Calculated properties

Q: What does DFT (PBEsol) give for ZrOS in P213 (remark: without LO-TO splitting)?
A: The highest Γ-point phonon frequency is 578 1/cm.

Q: What does DFT (PBEsol) give for B1 PbTe?
A: The mean atomic volume is 33.2 Å3/atom.
Measurements on it find a volume of 33.36 Å³/atom (120 K, diffraction).

Task: estimate the DFT (PBEsol) result for theta-Al2O3 in C2/m (+1.6% biaxial strain in the (001) plane, other dimensions held).
Answer: mean NN distance 1.807 angstrom, shortest center-to-vertex distance in the O coordination polyhedron 1.771 angstrom and longest O bond length in the first coordination shell 2.032 angstrom

Q: What does DFT (PBEsol) give for VRuO4 in Cmmm (+2% biaxial strain in the (001) plane)?
A: The mean atomic volume is 10.1 Å3/atom.

Q: What does PBE+D3(BJ) give for PdS2 in Pbca?
A: The density of states within about 0.4 eV of the Fermi energy is 0.224 states/eV per atom.

Task: estimate the PBE+D3(BJ) result for InGaTe2 in P63mc (remark: without LO-TO splitting).
Answer: highest Γ-point phonon frequency 244 1/cm

Q: What does revTPSS give for wurtzite CdS in P63mc (-2.4% biaxial strain in the (0001) plane)?
A: The wavenumber of the lowest-lying optical phonon at the Brillouin zone centre (negative if imaginary) is 36.18 1/cm.

Task: estimate the DFT (PBEsol) result for an atomically thin sheet of GeTiO3.
Answer: computed lowest direct bandgap 2.072 eV

Q: What does PBE+D3(BJ) give for ZrMo3S8 in Pmm2 (-2.4% biaxial strain in the (010) plane)?
A: The energy relative to the unstrained structure is 17.06 meV per atom and the mean in-plane stress σ∥ (positive = tensile) is -6.327 GPa.

Q: What does MACE-MPA-0 (machine-learned potential) give for Sr2TiNbO6 in P4/mmm (remark: without LO-TO splitting)?
A: The highest Γ-point phonon frequency is 643 1/cm.

Q: What does DFT (PBEsol) give for GeF2 in Fm-3m (remark: without LO-TO splitting)?
A: The highest Γ-point phonon frequency is 262 1/cm.

Q: What does DFT (PBEsol) give for rutile VO2 in P42/mnm?
A: The net spin moment is 0.33 μB/atom.

Q: What does DFT (PBEsol) give for Lu2TiCoO6 in Fm-3m?
A: The net spin moment is 0.09 μB/atom.

Task: estimate the LAK result for NbSiC2 in P3m1.
Answer: density of states within about 0.4 eV of the Fermi energy 0.247 states/eV per atom

Q: What does r2SCAN meta-GGA give for SnSi5 in P21/m (-1% biaxial strain in the (001) plane)?
A: The mean atomic volume is 21.9 Å3/atom.

Q: What does HSE06 hybrid DFT give for hexagonal-diamond Ge in P63/mmc?
A: The computed energy gap is 0.40 eV.

Q: What does DFT (PBE) give for TaSn in P-3m1 (remark: doubtful)?
A: The density of states within about 0.2 eV of the Fermi energy is 0.651 states/eV per atom.

Q: What does DFT-LDA give for an atomically thin sheet of VS2 (+0.75% uniaxial strain along a shortest lattice vector) (remark: doubtful)?
A: The work function is 6.24 eV.

Task: estimate the PET-MAD-S 1.6 (machine-learned potential) result for Al3NPSb in P3m1.
Answer: Hill shear modulus 26.52 GPa, isotropic Young's modulus in the Voigt–Reuss–Hill (VRH) scheme 71.61 GPa, single-crystal elastic constant C11 98.73 GPa, single-crystal elastic constant C12 65.80 GPa, single-crystal elastic constant C13 54.81 GPa and single-crystal elastic constant C33 188.7 GPa

Q: What does revPBE give for PtTiSi in F-43m?
A: The net spin moment is 0.03 μB/atom.

Task: estimate the MACE-MPA-0 (machine-learned potential) result for Hf2SnGeO8 in Cmmm (-0.5% biaxial strain in the (001) plane).
Answer: energy relative to the unstrained structure 0.578 meV per atom and mean in-plane stress σ∥ (positive = tensile) -1.562 GPa

Task: estimate the DFT-LDA result for TmAgGe in P-62m (-4.5% biaxial strain in the (0001) plane).
Answer: net spin moment 0.48 μB/atom

Q: What does r2SCAN meta-GGA give for Co4GeSi3 in P21?
A: The mean atomic volume is 10.9 Å3/atom.

Q: What does HSE03 give for K3PS2Se2 in Fmm2?
A: The computed energy gap is 2.97 eV.

Task: estimate the SCAN result for PbFeZr2O6 in P4/mmm.
Answer: largest atomic spin magnetic moment 3.697 Bohr magnetons

Task: estimate the HSE06@PBE result for MgCdSSe in P3m1 (-2.4% biaxial strain in the (10-10) plane, other dimensions held).
Answer: computed energy gap 2.31 eV

Q: What does SCAN give for WCoAl2 in P4/mmm (remark: doubtful: it includes the strain energy of another functional's geometry)?
A: The heat of formation is -0.30 eV/atom.

Task: estimate the DFT-LDA result for YGaAl2O6 in R32 (R32 order with 100% unlike pairs) (remark: doubtful: it includes the strain energy of another functional's geometry).
Answer: heat of formation -3.02 eV/atom

Task: estimate the DFT (PBE) result for Mn2GaAlSn2 in P4mm (no spin).
Answer: cell parameter a 4.190 angstrom, c 5.916 angstrom, crystallographic density Dx 7.099 g/cm^3 and mean NN distance 2.586 angstrom

Q: What does r2SCAN meta-GGA give for W2Ta3 in Fmmm (-2% uniaxial strain along [100])?
A: The cell parameter a is 3.160 angstrom, the b-axis length is 4.661 angstrom, the c is 23.04 angstrom, the crystallographic density Dx is 17.82 g/cm^3, the mean NN distance is 2.744 angstrom and the shortest center-to-vertex distance in the W coordination polyhedron is 2.682 angstrom.

Q: What does DFT (PBEsol) give for CoCu3In4 in P3m1?
A: The computed energy gap is 0.00 eV.

Q: What does r2SCAN meta-GGA give for Cs3ClBr2 in P-6m2?
A: The effective mass of electrons is 0.41 m₀.